Simulation summary

Formula, Space group, System, lab value, Method, Remark, Result
trigonal AlAsCW, #156, -, -, GGA-PBEsol, -, average volume per atom 15.9 Å^3/atom
tetragonal AlIn2N4Sc, #121, -, -, PET-MAD-S 1.6 (machine-learned potential), -, formation enthalpy -0.89 eV/atom
tetragonal AlRu2W, #123, -, -, SevenNet-l3i5 (machine-learned potential), doubtful: it relaxed to a cell whose proportions differ from the given one's by over 8%, bulk modulus 192 GPa
VFe3N, P4/mmm, -, -, MACE-MPA-0 (machine-learned potential), -, lowest ω_opt(Γ) (< 0 if imaginary) 74.06 1/cm
tetragonal Ga3Ge2, #127, -, -, PET-OMat-S (machine-learned potential), doubtful: it relaxed to a cell whose proportions differ from the given one's by over 8%, average volume per atom 20.2 Å^3/atom
tetragonal CGa3Ni9, #123, "+1.5% biaxial strain in (001), no Poisson relaxation", -, GGA-PBE, "doubtful: the average over energy may be far from the value at the Fermi level itself, and can even change the other way", density of electronic states g(E) within roughly 0.4 eV on either side of the Fermi level 0.716 states/eV per atom
tetragonal CoFe2Ni, #123, -0.5% [001] uniaxial strain, -, GGA-PBEsol, -, density of electronic states g(E) within roughly 0.2 eV on either side of the Fermi level 1.167 states/eV per atom; ⟨vF⟩ 2.373 10⁵ m/s; spin polarization around the Fermi energy -75.83 %; largest local spin magnetic moment μ_spin 2.658 Bohr magnetons; energy relative to the unstrained structure 0.068 meV atom⁻¹; uniaxial stress (tension positive) -0.478 GPa
hexagonal AsMnRu, #189, -3% (0001) biaxial strain, unstrained AsMnRu (P-62m): volume 14.76 Å³/atom (diffraction), SevenNet-l3i5 (machine-learned potential), -, average volume per atom 14.5 Å^3/atom
rhombohedral Au3Co3Sn2, #166, -, -, GGA-PBE, doubtful: it relaxed to a cell whose proportions differ from the given one's by over 8%, average volume per atom 17.6 Å^3/atom
rhombohedral Mo3N4Ta, #166, pressure: 12 GPa, -, GGA-PBE, -, density of electronic states g(E) within roughly 0.2 eV on either side of the Fermi level 0.638 states/eV per atom
IrCoSi2, P21, +2% uniaxial strain along [100], -, GGA-PBE, -, average volume per atom 12.4 Å^3/atom
γ-TiH, P42/mmc, -, -, r²SCAN, -, lowest ω_opt(Γ) (< 0 if imaginary) 205.2 1/cm
trigonal ordered Sn0.375Si0.125Ge0.5, #156, +2% [0001] uniaxial strain, -, GGA-PBE, -, lattice parameter a 4.238 Å; cell parameter along the c axis 14.48 Å; mass per unit volume 4.973 g/cc; mean NN distance 2.600 Å; minimum first-shell distance around Sn 2.645 Å; maximum first-shell bond length around tin 2.785 Å
orthorhombic C4NbTa2Ti, #65, -0.8% (001) biaxial strain, -, GGA-PBE, -, density of electronic states g(E) within roughly 0.2 eV on either side of the Fermi level 0.322 states/eV per atom; energy relative to the unstrained structure 2.879 meV atom⁻¹; mean in-plane stress σ∥ (positive = tensile) -5.317 GPa
tetragonal H4V2Zr, #88, +2.4% (110) biaxial strain, -, GGA-PBE, -, cell parameter along the c axis 8.078 Å; mass per unit volume 5.438 g/cc; mean NN distance 1.852 Å; minimum first-shell distance around H 1.810 Å; maximum first-shell bond length around hydrogen 2.188 Å; lattice strain Δd/d0 of the (110) planes -2.133 %
monoclinic Bi2In2Li3, #12, -, -, GGA-PBEsol, -, average volume per atom 23.1 Å^3/atom